DFT results

crystal; space group; case; measured; theory; remark; result
NiCoO2; R-3m; -; -; DFT-r2SCAN; doubtful; electronic density of states near the Fermi level (within about 0.2 eV) 0.235 states/eV per atom
cubic BaTiO3; Pm-3m; -1% biaxial strain in the (111) plane; unstrained BaTiO3 (Pm-3m): band gap 3.41 eV (thermal gap from high-temperature equilibrium conductivity (above 600 C), conductivity minimum vs PO2); GW (G0W0 from PBEsol); -; calculated bandgap 3.13 eV
H4MgO2Cl2; C2/m, no. 12; -; -; HSEsol; -; calculated E_g (direct) 6.801 eV
ZrSiN2O; Cc, no. 9; fixed GeSiN2O cell; -; HSE06+D3(BJ)-ATM; -; calculated E_g (direct) 4.549 eV
AlB2-type tantalum diboride; P6/mmm, no. 191; fixed MoB2 cell; unstrained TaB2 (P6/mmm): shear modulus 228 GPa (powder), Young's modulus 478 GPa (ceramic, 298 K, extrapolated to zero porosity); DFT-r2SCAN; -; "electronic density of states near the Fermi level (within about 0.2 eV) 0.306 states/eV per atom; Fermi velocity averaged over the Fermi surface 9.550 10⁵ m/s; G_Hill 227.0 GPa; Young's modulus (Voigt–Reuss–Hill average) 565.7 GPa; single-crystal elastic constant C11 733.3 GPa; single-crystal elastic constant C12 174.4 GPa"
ReMoSe4; -; freestanding sheet; -; DFT-PBE; -; electronic density of states near the Fermi level (within about 0.2 eV) 0.421 states/eV per atom
GaInS2; P-6m2, no. 187; -; -; r2SCAN+D3(BJ); -; calculated bandgap 1.53 eV
Ag3SI; R3; -; Ag3SI (β, Pm-3m): optical gap 1.11 eV (298 K, annealed, photoacoustic spectroscopy); vdW-DF2; -; calculated bandgap 0.49 eV
Ga3InP4; P3m1, no. 156; -; -; GW (G0W0 from PBE); -; calculated E_g (direct) 1.506 eV
CuAl5; Pmmn; at 1.5 GPa; -; PET-OMat-S (machine-learned potential); -; atomic volume 15.4 A^3/atom
rutile-type iridium oxide; -; -; -; DFT-PBEsol; -; incompressibility 301 GPa
TiHfSr2O6; I4/m, no. 87; (110) in-plane biaxial strain of +2.4%; -; DFT (LDA); -; atomic volume 12.7 A^3/atom
In4YN5; I4/mmm, no. 139; fixed YSc4N5 cell; -; DFT-PBEsol; without LO-TO splitting; highest-frequency Γ mode without LO–TO splitting 619 cm^-1
NiGa2O4 (nickel gallate); R3m, no. 160; +2.25% uniaxial strain parallel to [0001]; -; DFT-PBE; -; net spin moment 0.00 Bohr magnetons per atom
Cr3NiPb4; P-3m1; -; -; DFT-r2SCAN; -; net spin moment 1.39 Bohr magnetons per atom
Al5CoW2; P4/mmm, no. 123; +1% uniaxial strain parallel to [100]; -; MACE-MPA-0 (machine-learned potential); -; "E_strain -0.050 meV per atom; uniaxial stress σ (positive in tension) -0.109 GPa"